According to rVV10, a two-dimensional crystal of Te2As2S (two layers, turned 180°, Te over S) has a calculated direct gap Eg,dir of 0.881 eV. According to DFT (PBEsol), Ba3STeSe in P2/m (1 + 1 superlattice) has a mean atomic volume of 36.4 Å^3/atom. According to r2SCAN+rVV10, 1T-MnSe2 has a mean atomic volume of 20.9 Å^3/atom. Measurements on MnSe2 (Pa-3) find a volume of 22.02 Å³/atom (diffraction). At the DFT (PBEsol) level, MoCrAs4 in P-3m1 (2 + 2 superlattice) shows a reflectance at 589 nm of 47.91 %, a real part of the complex refractive index at 589 nm of 4.589, an imaginary part of the refractive index at 589 nm of 2.001, a real part of the complex refractive index at 193 nm of 1.319 and an imaginary part of the refractive index at 193 nm of 2.566. According to RPA@r2SCAN, ZrScN2 in P4/mmm has a formation energy per atom of -2.00 eV atom⁻¹. At the DFT-LDA level, AsTe in Fm-3m shows a density of states N(E) averaged over approximately EF ± 0.4 eV of 0.519 states/eV per atom. According to DFT-LDA, Mn2NiPdAl4 in Pmmm (1 + 1 superlattice) has a density of states N(E) averaged over approximately EF ± 0.4 eV of 0.612 states/eV per atom, a spin polarization near EF of -43.53 % and a largest on-site spin moment of 1.955 μB. According to HSE06 hybrid DFT, LaCaTeSe in P4mm (4 + 4 superlattice) has a formation energy per atom of -1.94 eV atom⁻¹. At the r2SCAN+rVV10 level, Cs2NiRhS4 in P2/m (3 + 3 superlattice) (remark: doubtful: it includes the strain energy of another functional's geometry) shows a formation energy per atom of -0.84 eV atom⁻¹. At the rev-vdW-DF2 level, Ti2I5Br in Amm2 shows a lattice constant a of 6.292 Å, a lattice constant b of 12.34 Å, a length of lattice vector c of 6.974 Å, a D_calc of 4.971 g/cm³, an average nearest-neighbor distance ⟨dNN⟩ of 2.702 Å and a Ti–neighbour distance averaged over the 7 closest atoms of 2.769 Å. According to DFT (PBEsol), MnCo6Pt in Pmm2 (remark: doubtful) has a calculated bandgap of 0.00 eV. At the HSE06 hybrid DFT level, ordered In0.5Ga0.5P in Cmmm (1 + 1 superlattice) shows a mh* (harmonic average over directions) of 0.262 m_e. At the DFT (PBEsol) level, V2Co3Rh3 in R-3m (1 + 1 superlattice) shows a mean atomic volume of 12.0 Å^3/atom. At the optB86b-vdW+U level, SnHfZn2O6 in R3 (1 + 1 superlattice) (remark: doubtful) shows a mh* (harmonic average over directions) of 1.886 m_e. At the DFT (PBEsol) level, BiGa2As in P-4m2 shows a formation energy per atom of -0.07 eV atom⁻¹. At the DFT (PBEsol) level, Pt6FeCr in P4/mmm (1 + 1 superlattice) shows a density of states N(E) averaged over approximately EF ± 0.4 eV of 1.220 states/eV per atom, a spin polarization near EF of 11.46 %, a largest on-site spin moment of 3.242 μB and an atomic orbital magnetic moment (most magnetic element) of 0.079 μB. According to r2SCAN meta-GGA, ordered ZrSi0.5Ge0.5 in P2_1/c (2 + 2 superlattice) has a mean atomic volume of 18.2 Å^3/atom. According to AM05, Ir3Co in I4/mmm has a net magnetization of 0.31 μB/atom. According to MEAM (force field), Ni2Co2Fe in P4/m (1 + 1 superlattice) has a bulk elastic modulus of 205 GPa. According to DFT (PBEsol), GeSe2 in I-42d has a formation energy per atom of -0.22 eV atom⁻¹. As measured, GeSe2 (phase not stated) has a formation enthalpy of -93.2 kJ/mol (single crystal, 298.15 K, mean of two discrepant calorimetric methods, uncertainty 12 kJ/mol, fluorine combustion). At the HSE06 hybrid DFT level, Ir5WTi3Ta3 in Cmmm (2 + 2 superlattice) shows a mean atomic volume of 15.4 Å^3/atom. According to r2SCAN+SOC, Sc4Au2TlCd in P4/mmm (2 + 2 superlattice) has a formation energy per atom of -0.65 eV atom⁻¹. At the PET-OMat-S (machine-learned potential) level, PbSnIn4Zn2Sr2 in P4mm (1 + 1 superlattice) shows a mean atomic volume of 28.1 Å^3/atom. At the r2SCAN+rVV10 level, ordered SnSe0.5S0.5 in Pm (1 + 1 superlattice) shows a calculated bandgap of 0.40 eV. According to r2SCAN meta-GGA, ZrTa3AlSn in Aem2 (1 + 1 superlattice) has a density of states N(E) averaged over approximately EF ± 0.4 eV of 0.596 states/eV per atom. According to HSE06 hybrid DFT, ordered InTe0.5Se0.5 in R3m has a calculated bandgap of 0.00 eV. According to DFT (PBEsol), ordered Mg0.5Zn0.5O in P3m1 (3 + 3 superlattice) has a mean atomic volume of 11.8 Å^3/atom. According to SevenNet-0 (machine-learned potential), PtTiGeSi in Pm has an elastic-constant Debye temperature TD of 253.2 K. According to PET-OMat-S (machine-learned potential), LaScAg2Cd2P4 in P3m1 (1 + 1 superlattice) has a mean atomic volume of 21.1 Å^3/atom. At the r2SCAN meta-GGA level, CrInFBrCl in Pmmm (1 + 1 superlattice) shows a D_calc of 4.484 g/cm³, an average nearest-neighbor distance ⟨dNN⟩ of 2.506 Å, a lattice constant a of 3.960 Å, a lattice constant b of 5.184 Å, a length of lattice vector c of 5.434 Å and a Br–neighbour distance averaged over the 2 closest atoms of 2.717 Å. At the SCAN level, a two-dimensional crystal of ordered AgBr0.5I0.5 (two layers, turned 180°, I over Ag) (remark: doubtful) shows an E_vac − E_CBM of 4.73 eV. At the DFT (PBEsol) level, AlAu2 in Pnma shows a mean atomic volume of 16.2 Å^3/atom.